Simulation summary

Q: What does r²SCAN give for B20 CoSi?
A: The formation energy is -0.5 eV atom⁻¹.
Experiment gives it a formation enthalpy of -94.59 kJ/mol (298 K, Knudsen effusion mass spectrometry).

Q: What does HSE06+D3 give for Ga(NH<sub>3</sub>)H<sub>3</sub> (Cmc2<sub>1</sub>)?
A: The computed energy band gap is 5.6 eV.

Task: estimate the r²SCAN result for CaAuCd2 (Cmcm).
Answer: mass per unit volume 8.26 g/cc, energy above the lowest-energy combination of other phases -11 meV atom⁻¹, E<sub>coh</sub> 2.44 eV atom⁻¹ and D(E<sub>F</sub>) 0.40 per eV per atom

Task: estimate the r²SCAN result for SrNbN<sub>2</sub> (R-3m).
Answer: magnetization M 0.0 μ_B/atom

Task: estimate the r²SCAN result for BaCaTi<sub>2</sub>O<sub>6</sub> (R3).
Answer: atomic volume 12 Å³ per atom

Q: What does r2SCAN with independent particles and r2SCAN's gap give for SnS (P2<sub>1</sub>3) (gap: own, wavelength: 589, thickness: 500)?
A: The high-frequency dielectric constant ε<sub>∞</sub> in the independent-particle approximation is 9.21.
When SnS (Pnma) is measured, the electronic permittivity is 19 (single crystal, along b, 300 K, oscillator fit to polarised far-infrared reflectivity).

Task: estimate the anisotropic Eliashberg theory in PBEsol result for L21 ScPd<sub>2</sub>In.
Answer: T<sub>c</sub> (aniso. Eliashberg) 0.6 K

Q: What does r²SCAN give for BaPoO<sub>3</sub> (Imma)?
A: The mass per unit volume is 7.72 g/cc, the energy above the lowest-energy combination of other phases is -29 meV atom⁻¹ and the E<sub>coh</sub> is 4.50 eV atom⁻¹.

Q: What does r2SCAN+rVV10 give for Os2AlSi2 (P-3m1)?
A: The formation energy is -0.2 eV atom⁻¹.

Task: estimate the r²SCAN result for MgCoB (Pnma).
Answer: bandwidth of hyperbolic dispersion 0.00 eV, C* 8, CIELAB lightness 75, a* value 3, CIE 1976 colour parameter b* 8 and minimum plasma energy over polarizations 1.27 eV

Task: estimate the r²SCAN result for K9Ca3Rh4Si4 (P4/nmm).
Answer: transparency bandwidth above the lowest plasmon energy 0.00 eV, bandwidth of hyperbolic dispersion 0.00 eV, C* 20, CIELAB lightness 74, a* value -3 and CIE 1976 colour parameter b* 20

Task: estimate the PBEsol result for C15 ScAl<sub>2</sub>.
Answer: magnetization M 0.0 μ_B/atom